DFT results

[TPSS] SnGe2 [#156], neutral tin vacancy (VSn) (site 2 of 2), 24 atoms per supercell: electronic DOS in a window of about ±0.4 eV centered on the Fermi energy = 0.235 states/eV per atom
[MACE-MPA-0+D3(BJ) (machine-learned potential)] LaLuY2O6 [Cm]: atomic volume = 14.0 Å³ per atom
[hybrid DFT (HSE06)] CdBiO2Br (010) [#11], d_slab = 8.4 Å: computed Eg (direct) = 4.060 eV
[DFT (PBE)] LaFeSi [P4/nmm], Ni substituting for Fe, 1 in 8: a-axis length = 4.066 angstrom, c lattice constant = 7.289 angstrom, average distance from the dopant site to its 4 nearest neighbors = 2.377 angstrom, relative variation of the volume per atom = -0.062 %
[DFT (PBE)] CdHg2ZnS4 (010) [#8], d_slab = 10.3 Å: surface energy = 0.23 J m-2
[DFT (r2SCAN)] S phase (MgCuAl2): electronic DOS in a window of about ±0.2 eV centered on the Fermi energy = 0.272 states/eV per atom
[DFT (PBEsol)] CuBiO3 [#167] (remark: doubtful: it includes the strain energy of another functional's geometry): enthalpy of formation = -0.79 eV/atom
[DFT (LDA)] W3Mo2 (100) [#12], d_slab = 12.8 Å: surface energy = 3.80 J m-2
[DFT (r2SCAN)] CSi2N4 [#11]: computed band gap = 2.41 eV
[HSE06@PBE] hexagonal Y2O2S [P-3m1], (11-20) surface, 7.5 Å film: computed band gap = 3.76 eV [experiment: bulk Y2O2S (P-3m1): band gap 4.7 eV]
[MACE-MPA-0+D3(BJ) (machine-learned potential)] alpha-cristobalite GeO2 [P41212], (100) surface, 7.4 Å film: surface energy = 0.64 J m-2
[vdW-DF-cx] rock-salt tantalum carbide (110), d_slab = 11.1 Å: WF = 4.02 eV [experiment: TaC (Fm-3m): work function 4.38 eV]
[DFT (LDA)] alpha-V2O5 [Pmmn], (010) surface, 11.7 Å film (remark: doubtful: it includes the strain energy of another functional's geometry): surface energy = 0.92 J m-2
[DFT (LDA)] α-germanium monosulfide, two-dimensional structure, 4 ML (remark: doubtful): me* = 1.79 m_e
[MACE-MPA-0 (machine-learned potential)] Zr3VC4 [#221], scandium-for-vanadium substitution (Sc_V), 1 out of 4: substitutional energy = -1.53 eV
[DFT (PBEsol)] Li6CdZn [#166], copper-for-lithium substitution (CuLi) (next to 1 Cd, 10 Li and 3 Zn), 1 out of 24: electronic DOS in a window of about ±0.4 eV centered on the Fermi energy = 0.408 states/eV per atom
[PBE+SOC] TaMoSSe3 [#156], biaxially strained by +1% in the (0001) plane (remark: doubtful): electronic DOS in a window of about ±0.4 eV centered on the Fermi energy = 0.371 states/eV per atom
[PBE+D3(BJ)] tetragonal LaOBiS2: enthalpy of formation = -1.89 eV/atom
[DFT (LDA)] Mg3Zn2Cd3S8 [#6]: crystallographic density Dx = 3.793 g cm⁻³, mean NN distance = 2.374 angstrom, a-axis length = 6.867 angstrom, unit cell dimension b = 3.950 angstrom, c lattice constant = 12.87 angstrom, lattice angle β of the conventional cell = 90.03 degrees
[GLLB-SC] GaAl2PAs2 (010) [#44], d_slab = 12.0 Å: computed band gap = 2.21 eV
[WC] Mg2ZnO3 (10-10) [#164], d_slab = 10.3 Å (remark: doubtful: it includes the strain energy of another functional's geometry): surface energy = 2.78 J m-2
[DFT (PBEsol)] NiAsP [#29], neutral phosphorus vacancy (VP), 24 atoms per supercell: average outward displacement of the defect's nearest neighbors = -0.222 angstrom, maximum host-atom displacement = 1.039 angstrom
[HSEsol] BiSb3Se4Te2, sheet: E_vac − E_CBM = 4.84 eV
[hybrid DFT (HSE06)] sodium bifluoride [#166], lithium-for-sodium substitution (LiNa), 1 out of 8: computed width of the largest electronic gap close to EF = 9.139 eV, computed highest occupied to lowest unoccupied eigenvalue gap = 9.139 eV